Calculations on Sc7InN8 [C2/m] (+1% (010) biaxial strain) with HSE06 yield a theoretical minimum vertical band gap of 1.482 eV.

Calculations on zincblende SiGe (biaxially strained by +1% in the (001) plane, cell otherwise fixed) with GFN1-xTB (tight binding) yield a theoretical minimum vertical band gap of 1.850 eV.

With revPBE, we obtain for HgZnSSe [R3m] a theoretical minimum vertical band gap of 0.250 eV.

With PBE0@PBE, we obtain for WMo3S5Se3 [Pm] (+6.75% [010]/[001] shear strain) a theoretical minimum vertical band gap of 2.358 eV.

With LDA, we obtain for In4TeSe2S [R3m] (biaxially strained by -2.25% in the (0001) plane, cell otherwise fixed) (remark: doubtful: the gap is so narrow that the bands may be crossed or inverted) a theoretical minimum vertical band gap of 0.142 eV.

Calculations on InGa2N3 [Cm] with GLLB-SC yield a theoretical minimum vertical band gap of 1.555 eV.

Calculations on CsZn4As3 [P4/mmm] with r2SCAN yield a theoretical minimum vertical band gap of 0.199 eV.

With PBEsol, we obtain for ZrGeSiO6 [P2] a theoretical minimum vertical band gap of 4.486 eV.

Calculations on MgCd2ZnO4 [P3m1] with HSE06 yield a theoretical minimum vertical band gap of 1.528 eV.

Calculations on In3AlO6 [R3] (-1.6% (0001) biaxial strain) with LAK yield a theoretical minimum vertical band gap of 3.139 eV.

Calculations on silver diphosphide [P21/c] with PBEsol yield a theoretical minimum vertical band gap of 0.627 eV.

With HSE06@PBE, we obtain for Mg2SiGeN4 [Pc] a theoretical minimum vertical band gap of 5.017 eV.

Calculations on Na6Sn2S7 [C2/c] (-2.25% (100) biaxial strain) with PBE yield a theoretical minimum vertical band gap of 2.045 eV.

With LDA, we obtain for 24R-carborundum [R3m] (+1.2% (0001) biaxial strain) a theoretical minimum vertical band gap of 2.771 eV. Experimentally, unstrained SiC (3C, F-43m) has a smallest direct gap of 6.0 eV (298 K).

With MS2, we obtain for GeSi2O6 [C222] (+0.8% biaxial strain in the (010) plane) a theoretical minimum vertical band gap of 4.818 eV.

Calculations on B1 yttrium mononitride with GW (G₀W₀@PBEsol) yield a theoretical minimum vertical band gap of 1.154 eV. As measured, it has a smallest direct gap of 1.45 eV (powder, optical absorption edge).

Calculations on bulk Janus 3R-MoSSe (P = 2 GPa) with PBE+D3(BJ) yield a theoretical minimum vertical band gap of 1.700 eV.

Calculations on cubic diamond (carbon) (-2% (001) biaxial strain) with PBEsol yield a theoretical minimum vertical band gap of 5.423 eV. Measurements on unstrained C (diamond, Fd-3m) find a smallest direct gap of 7.3 eV.

With GW (G₀W₀@PBE), we obtain for InAlPSb [Pmm2] a theoretical minimum vertical band gap of 0.524 eV.

With LDA, we obtain for Ga5P2As3 [Imm2] a theoretical minimum vertical band gap of 0.809 eV. Measurements on GaAs0.6P0.4 (alloy, F-43m) find a band gap of 1.91 eV (300 K).

Calculations on Rb2SbNbO6 [Fm-3m] with GW (G₀W₀@PBE) yield a theoretical minimum vertical band gap of 3.531 eV.

With GW (G₀W₀@PBE), we obtain for SnGe3S4 [Pm] a theoretical minimum vertical band gap of 1.561 eV. When Ge0.75Sn0.25S (Pnma) is measured, the smallest direct gap is 1.43 eV (nanostructure, diffuse reflectance).

Calculations on open-framework Si (Si24) [Cmcm] with HSE06@PBE yield a theoretical minimum vertical band gap of 1.137 eV. Experiment gives Si (Cmcm) a smallest direct gap of 1.39 eV (powder, optical absorption edge).

With PBE, we obtain for Cd2AlNbS6 [R3] (-0.75% (11-20) biaxial strain) a theoretical minimum vertical band gap of 1.005 eV.